With DFT-PBEsol, we obtain for TiO2(B) (C2/m) (+1.5% uniaxial strain along [010]) a volume of 11.9 Å³ per atom. Measurements on unstrained TiO2 (P42/mnm) find a volume of 10.41 Å³/atom (diffraction).
With PET-MAD-S 1.6 (machine-learned potential), we obtain for CoRuSi2 (P4mm) (at 9 GPa) a volume of 11.5 Å³ per atom.
With DFT-PBE, we obtain for rhombohedral AgCo3Nb2 (R-3m) (-0.5% uniaxial strain parallel to [1-100]) a density of states within about 0.2 eV of the Fermi level of 1.557 states/eV per atom, a spin polarisation near the Fermi level of -19.33 %, a largest spin moment on one atom of 1.330 μB, an energy relative to the unstrained cell of 0.230 meV/atom and a uniaxial stress, positive in tension of -0.985 GPa.
With PBE+U, we obtain for monoclinic Ni2BiNa3O6 (C2/m) a largest spin moment on one atom of 1.780 μB. In the lab, it shows an ordered moment of 2.16 μB (for Ni, 2 K, saturation magnetisation per Ni above 8.3 T).
With PET-MAD-S 1.6 (machine-learned potential), we obtain for tetragonal V2CP (P4/mmm) an energy of formation of -0.24 eV per atom.
With DFT (LDA), we obtain for rhombohedral NiCo4Si10 (R-3m) (+2.4% biaxial strain parallel to (10-10), zero out-of-plane strain) (remark: doubtful) an energy relative to the unstrained cell of 19.04 meV/atom.
With DFT-PBE, we obtain for an atomically thin sheet of PtSe2 (biaxially strained in plane by +2%) (remark: without LO-TO splitting) a top optical phonon of 220 cm⁻¹.
Calculations on tetragonal Al4CuRu (P4/mmm) (+4.5% [100]/[001] shear strain) with DFT-PBEsol yield a mean distance to the nearest neighbour of 2.484 Å, a shortest distance from Ru to its first shell of neighbours of 2.480 Å and a longest distance from Ru to its first shell of neighbours of 2.699 Å.
With PET-OMAD-S (machine-learned potential), we obtain for orthorhombic GeO2 (C2221) a lowest optical phonon at the zone centre (negative if imaginary) of -62.13 cm⁻¹.
Calculations on rock-salt MgO with DFT-PBE yield an energy relative to the R-3m structure of -60.04 meV/atom.
Calculations on W2Mo2S5Se3 (Cm) (+6.75% shear strain between [001] and [010]) with PBE+D3(BJ) yield a mean electron mass of 0.59 electron masses.
Calculations on monoclinic GeZr2O6 (C2) with DFT-PBE yield a density of 3.034 g/cm³, a mean distance to the nearest neighbour of 1.850 Å, a lattice constant a of 9.872 Å, a lattice constant b of 6.100 Å, a lattice constant c of 6.390 Å and a β of the conventional cell of 92.80 °.
Calculations on Co3RuGeSi3 (R3) with PW91 yield a net moment of 0.12 μB per atom.
Calculations on hexagonal Pb2Mo (P6222) with PET-MAD-S 1.6 (machine-learned potential) yield a volume of 22.1 Å³ per atom.
With DFT (LDA), we obtain for orthorhombic CsO (Immm) (at a pressure of 2 GPa) a lowest optical phonon at the zone centre (negative if imaginary) of 84.34 cm⁻¹.
With DFT-PBEsol, we obtain for Mg3Pb5O8 (Imm2) a volume of 18.7 Å³ per atom.